Within SevenNet-l3i5 (machine-learned potential), marcasite-type RuP2 (space group Pnnm) is found to have a volume of 14.7 A^3/atom. When it is measured, the volume is 14.42 Å³/atom (diffraction). Within PET-OMat-S (machine-learned potential), ZrTa3Si4 (space group Pm) is found to have a volume of 15.9 A^3/atom.